When Ti$_3$Hf$_3$N$_4$ (space group R32, No. 155) (at 4 GPa) is calculated with r2SCAN, the cell length a is 5.357 Å, the c-axis lattice parameter is 14.84 Å, the theoretical density is 9.928 g/cm^3, the average distance from each atom to its closest neighbor is 2.137 Å, the shortest bond length from Hf to its first coordination sphere is 2.172 Å and the longest Hf bond length in the first coordination shell is 2.233 Å.
Measurements on unstrained Au2LaSi2 (I4/mmm) find a = 4.337, c = 10.18 Å (diffraction). When Au$_2$LaSi$_2$ (space group I4/mmm, No. 139) (-1.5% biaxial strain in the (001) plane) is calculated with r2SCAN, the cell length a is 4.305 Å, the c-axis lattice parameter is 10.38 Å, the theoretical density is 10.16 g/cm^3, the average distance from each atom to its closest neighbor is 2.628 Å, the shortest bond length from Au to its first coordination sphere is 2.576 Å and the longest Au bond length in the first coordination shell is 2.576 Å.
We ran PBEsol on ZnMgO$_2$ (space group P3m1, No. 156) (+0.75% uniaxial strain along [0001]) and found that its cell length a is 3.258 Å, its c-axis lattice parameter is 20.70 Å, its theoretical density is 4.248 g/cm^3, its average distance from each atom to its closest neighbor is 1.974 Å, its shortest bond length from Mg to its first coordination sphere is 1.963 Å and its longest Mg bond length in the first coordination shell is 1.992 Å.
We ran PBE+D3(BJ) on W3MoSe8 (space group Pmm2) and found that its cell length a is 3.280 Å, its lattice constant b is 12.77 Å, its c-axis lattice parameter is 5.682 Å, its theoretical density is 8.923 g/cm^3, its average distance from each atom to its closest neighbor is 2.533 Å and its shortest bond length from Mo to its first coordination sphere is 2.530 Å.
When Al$_2$ScLaO$_6$ (space group Imm2, No. 44) is calculated with PBE, the cell length a is 5.347 Å, the lattice constant b is 7.487 Å, the c-axis lattice parameter is 5.260 Å, the theoretical density is 5.264 g/cm^3 and the average distance from each atom to its closest neighbor is 1.977 Å.
We ran PBE on TiPt3Si4 (space group Pm) and found that its cell length a is 5.586 Å, its lattice constant b is 3.574 Å, its c-axis lattice parameter is 6.222 Å, its theoretical density is 9.964 g/cm^3, its average distance from each atom to its closest neighbor is 2.464 Å and its interaxial angle β in the conventional cell is 90.12 deg.
When SnGeTe2 (space group C2) is calculated with PBEsol, the cell length a is 7.484 Å, the lattice constant b is 13.08 Å, the c-axis lattice parameter is 7.456 Å, the theoretical density is 6.477 g/cm^3, the average distance from each atom to its closest neighbor is 2.921 Å and the interaxial angle β in the conventional cell is 109.8 deg.
Experimentally, unstrained AgCaAs (hexagonal P-62m) has a = 7.204, c = 4.27 Å (powder XRD). We ran PBE on AgCaAs (space group P-62m, No. 189) (+0.8% biaxial strain in the (0001) plane) and found that its cell length a is 7.314 Å, its c-axis lattice parameter is 4.284 Å, its theoretical density is 5.595 g/cm^3, its average distance from each atom to its closest neighbor is 2.864 Å, its shortest bond length from Ag to its first coordination sphere is 2.785 Å and its longest Ag bond length in the first coordination shell is 3.391 Å.
Experiment gives CoSi (P213) a = 4.445 Å (B20 cubic, 300 K, powder XRD) and a density of 6.5 g/cm³ (B20). We ran PBE on B20 CoSi (space group P2$_1$3, No. 198) and found that its cell length a is 4.429 Å, its theoretical density is 6.652 g/cm^3, its average distance from each atom to its closest neighbor is 2.316 Å, its shortest bond length from Si to its first coordination sphere is 2.316 Å and its longest Si bond length in the first coordination shell is 2.741 Å.
When SiSn (space group F-43m, No. 216) is calculated with r2SCAN, the cell length a is 6.014 Å, the theoretical density is 4.483 g/cm^3 and the average distance from each atom to its closest neighbor is 2.604 Å.
Measurements on CoSi2 (Fm-3m) find a = 5.35 Å (C1) and a density of 4.94 g/cm³ (fluorite, pycnometry). When CaF2-type CoSi$_2$ is calculated with PBE, the cell length a is 5.360 Å, the theoretical density is 4.965 g/cm^3, the average distance from each atom to its closest neighbor is 2.321 Å, the shortest bond length from Si to its first coordination sphere is 2.321 Å and the longest Si bond length in the first coordination shell is 2.321 Å.
We ran PBE on Sr$_3$Ba$_3$Cs$_2$ (space group R3m, No. 160) and found that its cell length a is 7.235 Å, its c-axis lattice parameter is 35.48 Å, its theoretical density is 2.913 g/cm^3 and its average distance from each atom to its closest neighbor is 4.412 Å.